DFT results

1. YSc2Al3N6 [Cm], neutral Al vacancy (6-fold site), 24-atom cell: r2SCAN net spin moment of the cell 1 μB, largest spin moment on one atom 0.254 μB
2. Ni-Ga compound Ni3Ga4 [C2/m], (0 0 1) slab, film thickness 9.3 Å: PBE surface energy 1.07 J/m²
3. silver indium telluride AgInTe2 [R-3m], Hg atom occupying an In lattice site, 1 out of 7: PBEsol substitution energy 0.61 eV
4. SnSi2Ge3 [Cm]: PBE lattice constant a 7.096 Å, lattice constant b 12.31 Å, lattice constant c 7.107 Å
5. Ge3STe2 (0 1 0) [Cm], film thickness 8.1 Å: PBE ionization potential 4.74 eV
6. In6NP5 [P2], neutral In-on-P antisite (site 3 of 3), 24-atom cell, from the pure elements: AM05 (remark: doubtful: it includes the strain energy of another functional's geometry) defect formation energy 2.06 eV
7. Nb-Mo-Co compound Nb3MoCo2 [Fmm2]: PBE (remark: doubtful: it includes the strain energy of another functional's geometry) energy of formation -0.11 eV per atom
8. scandium tantalum indium carbide ScTaInC [P63mc], neutral antisite Sc on the Ta sublattice, 32-atom supercell at +0.8% equibiaxial strain parallel to (0001), pure elements as reservoirs: PBE (remark: doubtful: it includes the strain energy of another functional's geometry) defect formation energy -0.03 eV
9. magnesium hafnium oxide MgHfO3 [R3c]: revTPSS calculated widest gap near the Fermi level 5.326 eV, calculated gap between filled and empty levels 5.326 eV
10. In2NAs [R3m], Cd atom occupying an In lattice site (3-fold site), 7.14% Cd-doped, at a (0001) biaxial strain of -2% (ordered structure's axes): PBE density of states within about 0.4 eV of the Fermi level 0.191 states/eV per atom
11. GeSb2Te4, Bi atom occupying a Sb lattice site (site 1 of 2) in a sheet, 1 out of 8: WC (remark: doubtful) ionization potential 4.59 eV
12. Janus PtSSe: r2SCAN calculated band gap 0.00 eV
13. cubic LiI (1 1 0), film thickness 17.0 Å: PBEsol electron affinity 2.03 eV [measured: LiI (Fm-3m): electron affinity = 1.4 eV]
14. titanium platinum silicide TiPtSi2 [Pmc21]: PET-OMat-S (machine-learned potential) (remark: without LO-TO splitting) top optical phonon 390 cm⁻¹
15. Si (1 1 1), film thickness: 15.8 Å, termination: H: PBE distance between the film's outermost nuclei other than H 13.37 Å, shortest distance between two atoms other than H 2.361 Å
16. hafnium zirconium nitride HfZr3N4 [Pm-3m]: r2SCAN volume 11.9 Å³ per atom
17. HfZrTiN3 [Imm2], (010) surface, 4.4 Å film: PET-OMat-S (machine-learned potential) surface energy 1.20 J/m²
18. In2CS [R3m], neutral interstitial O atom, 28 atoms/cell: PBEsol calculated gap between filled and empty levels 0.052 eV
19. tungsten molybdenum selenide WMoSe4 [Pmma]: PBE+D3(BJ) lattice constant a 12.74 Å, lattice constant b 3.277 Å, lattice constant c 5.677 Å, density 8.346 g/cm³, mean distance to the nearest neighbour 2.529 Å, mean spacing of the layers 6.370 Å
20. Nb-Mo compound NbMo [Cmmm]: AM05 density of states within about 0.2 eV of the Fermi level 0.623 states/eV per atom, mean Fermi velocity 7.536 10⁵ m/s
21. TaPO (0 1 0) [P21/c], film thickness 8.5 Å: r2SCAN (remark: doubtful: it includes the strain energy of another functional's geometry) surface energy 1.28 J/m²
22. yttrium oxide Y2O3 [R-3c], (0001) slab, film thickness 7.6 Å: PBEsol ionization potential 4.05 eV
23. α-GeTe (11-20), film thickness 12.7 Å: HSE06@PBE electron affinity 3.88 eV [measured: GeTe (R3m): electron affinity = 4.2 eV (2e+20 carriers per cm³, from Al-Al2O3-GeTe junction, tunnelling)]
24. monoclinic Cu2GeS3 (0 1 0), film thickness 11.3 Å: LDA electron affinity 4.95 eV
25. magnesium zinc oxide MgZn4O5 [Imm2]: LAK calculated widest gap near the Fermi level 1.786 eV, calculated gap between filled and empty levels 1.786 eV [measured: Mg0.2Zn0.8O (wurtzite, P63mc): band gap = 3.58 eV (film, 300 K, UV-Vis transmittance and reflectance)]
26. Sc3In2N5 [Immm]: r2SCAN calculated smallest direct gap 1.549 eV
27. 1T-CrTe2, two-dimensional crystal, number of layers: 1: vdW-DF work function 5.27 eV
28. lithium copper fluoride LiCu2F5 [Cmcm], (0 0 1) slab, film thickness 4.9 Å: PBEsol net moment 0.25 μB per atom
29. sodium lithium niobium oxide NaLiNb2O6 [C2/c]: PBEsol static permittivity 14.2
30. PdNiSi2 [Pmn21], (010) surface, 16.0 Å film: LDA density of states within about 0.2 eV of the Fermi level 0.383 states/eV per atom
31. In4Ga2P3Sb2As [Cm]: MACE-MPA-0 (machine-learned potential) energy of formation -0.20 eV per atom
32. hafnium zirconium nitride HfZr5N6 [P2/m]: PBEsol density of states within about 0.4 eV of the Fermi level 0.313 states/eV per atom